formula	space group	system	functional	remark	result	measured
YPt2Sn	P6_3/mmc	-	DFT-PBEsol	-	magnetic moment per atom 0.00 μ_B/atom	-
GaSb, doped with 10^16.2 cm⁻³ Be, grown at 700 °C with anion share 0.6	-	-	r²SCAN	-	acceptor ionization energy 0.00997 eV; log10 dopant solubility [cm^-3] 20.46	-
GaRhO3	R-3	-	DFT-r2SCAN	-	calculated direct band gap 1.83 eV	-
ScNiAs	P-62m	-	DFT-HSE06	-	calculated electronic band gap 0.00 eV	-
La7Ni9	Pm-3m	(110) surface, no spin	DFT-r2SCAN	-	electron work function 2.76 eV	-
PbCu2SiS4	Ama2	-	r²SCAN+rVV10	-	E_f -0.58 eV atom⁻¹	-
SmTaO4	C2/c	-	DFT-r2SCAN	4f moments left out	magnetic moment per atom 0.00 μ_B/atom	-
antiperovskite Sc3InN	Pm-3m	(310) slab	DFT-PBE	-	surface energy γ 1.64 J/m²	-
RbBiF6	R-3	-	DD-r²SCANH with spin-orbit coupling	-	calculated electronic band gap 8.56 eV	-
K2ThP2	P-3m1	-	DFT-r2SCAN	-	calculated electronic band gap 1.47 eV	-
CeIrSb	Pnma	-	DFT-r2SCAN	-	E_f -0.99 eV atom⁻¹	-
LaGaGeO5	Pbam	-	DFT-r2SCAN	-	hydrogenic donor binding energy 33.06 meV; donor Bohr radius 15.9 Å; static permittivity ε_s in the screened Coulomb potential of a point charge 13.6	-
NbBO4	I4_1/amd	-	r²SCAN+D4	-	calculated electronic band gap 3.14 eV	-
orthorhombic Ag2SO4	Fddd	-	DFT-HSE06	-	calculated direct band gap 3.31 eV	-
La3Cu4Ge4	Immm	(107) slab	DFT-r2SCAN	on (107), nearest to Cu and Ge	final-state energy for H2 dissociation onto adjacent sites (r2SCAN) -1.01 eV	-
PrMg2	I4/mmm	-	DFT-r2SCAN	-	cell volume per atom 27.4 Å3/atom	PrMg2 (Fd-3m): volume 27.33 Å³/atom (diffraction)